Calculated properties

formula, symmetry, case, method, result, measured
monoclinic Ta2O5, "C2/m, #12", P = 6 GPa, TPSSh, calculated minimum direct band gap 3.069 eV; median optical transition energy 8.101 eV, "Ta2O5 (Amm2) at ambient pressure: band gap = 4.0 eV (powder, diffuse reflectance)"
tetragonal ordered SrSe0.5Te0.5, "P4/nmm, #129", -, DD-r²SCANH, calculated minimum direct band gap 3.160 eV, -
BaAl2ZrO6, R32, -, HSE, calculated minimum direct band gap 4.657 eV, -
monoclinic Pb2ZnSnSe2S2, "Pm, #6", -, N12-SX, calculated minimum direct band gap 0.682 eV, -
ZrPtSSe3, Pm, -, QSGW, calculated minimum direct band gap 1.371 eV, -
BiSbO2Se, Cmmm, -, r²SCAN, calculated minimum direct band gap 1.340 eV, -
tetragonal Rb2NaLaF6, "I4/m, #87", -, DD-PBE0, calculated minimum direct band gap 11.74 eV, -
monoclinic K2Ge2Se5, "P21/c, #14", -, HSE, calculated minimum direct band gap 2.951 eV, -
trigonal In4Al2PAs5, "P3m1, #156", -, HSE, calculated minimum direct band gap 1.157 eV; hole effective mass (harmonic mean over directions) 0.197 m_e, -
rhombohedral Cs2Pb2AsP, "R3m, #160", -, r²SCAN, calculated minimum direct band gap 0.881 eV, -
rhombohedral Zn3ScInSe6, "R3, #146", -, B3PW91, calculated minimum direct band gap 2.787 eV, -
rhombohedral CdSnO3, "R32, #155", -, HSE06@PBE, calculated minimum direct band gap 2.128 eV, CdSnO3 (Pnma): optical gap = 3.0 eV (at an unstated temperature)
cubic Xe, "Fm-3m, #225", -, TPSS, calculated minimum direct band gap 6.773 eV, "Xe (fcc, Fm-3m): band gap = 9.3 eV"
monoclinic Pt5PdS12, "C2/m, #12", at the lattice parameters of Pt5PdSe12, HSE06+D3(BJ), calculated minimum direct band gap 1.520 eV, -
vacancy-ordered double perovskite Rb2SeBr6, -, -, HSEsol, calculated minimum direct band gap 2.793 eV; hole effective mass (harmonic mean over directions) 1.536 m_e, -
triclinic C6H2B2Cl2S4, "P-1, #2", P = 2 GPa, DD-RSH-CAM, calculated minimum direct band gap 5.225 eV, -
triclinic C28H12F4N4O2S2, "P-1, #2", P = 2 GPa, SCAN0, calculated minimum direct band gap 1.549 eV, -
Ag3VSSe3, R3m, -, HSE12s, calculated minimum direct band gap 1.949 eV; hole effective mass (harmonic mean over directions) 0.675 m_e; modulus of rigidity (Hill average) 8.00 GPa; modulus of elasticity (Hill average) 20.99 GPa; elastic stiffness coefficient c11 27.18 GPa; elastic stiffness coefficient c12 11.64 GPa, -
rhombohedral In2Ga2S3Se, "R3m, #160", -, HSE06+D3(BJ), calculated minimum direct band gap 1.757 eV; hole effective mass (harmonic mean over directions) 0.367 m_e, -
triclinic GaSbO4, "P1, #1", -, HSE, calculated minimum direct band gap 2.136 eV, -
AgCuS, Cmcm, -, r²SCAN, calculated minimum direct band gap 0.464 eV, "AgCuS (room-temperature orthorhombic (beta), Cmc21): band gap = 0.9 eV (optical diffuse reflectance)"
tetragonal LiLa2AgO2Se2, "P-4m2, #115", at the lattice parameters of LiLa2AgO2S2, GGA-PBEsol, calculated minimum direct band gap 2.105 eV, -
SrS, Pm-3m, at 1.5 GPa, SOGGA11-X, calculated minimum direct band gap 4.587 eV, "SrS (NaCl type, Fm-3m) at ambient pressure: smallest direct gap = 4.83 eV (single crystal, 2 K, direct gap at X point)"
tetragonal B2Al3N4P, "I-4m2, #119", -, evGW0@r²SCAN, calculated minimum direct band gap 2.485 eV, -
C4H12Cl2PtS2, P21/c, at 0.5 GPa, r²SCAN+D3(BJ), calculated minimum direct band gap 2.884 eV, -
TlMgSbBr6, P312, at 0.5 GPa, DD-RSH-CAM, calculated minimum direct band gap 4.146 eV, -
monoclinic Zn8SeS3Te4, "C2, #5", -, HSE, calculated minimum direct band gap 2.417 eV; hole effective mass (harmonic mean over directions) 0.361 m_e, -
monoclinic Al4SiO8, "C2/m, #12", -2.4% (001) biaxial strain, HSE, "calculated minimum direct band gap 7.091 eV; elastic strain energy 14.97 meV per atom; average in-plane normal stress (+ tensile, − compressive) -10.09 GPa", "unstrained Al4SiO8 (mullite, Pbam): band gap = 7.7 eV (single crystal, 2:1-mullite)"
C6H14P4O4Te2, P-1, -, LDA, calculated minimum direct band gap 0.651 eV, -
tetragonal Cl, "I4/m, #87", -, GLLB-SC, calculated minimum direct band gap 4.807 eV, -
rhombohedral GeCl3, "R-3, #148", P = 2 GPa, PBEsol0, calculated minimum direct band gap 5.676 eV; median optical transition energy 10.89 eV, -
monoclinic Zr6MoWN12, "Cm, #8", "ε_[010] = +1.5%, uniaxial", TASK, calculated minimum direct band gap 2.439 eV, -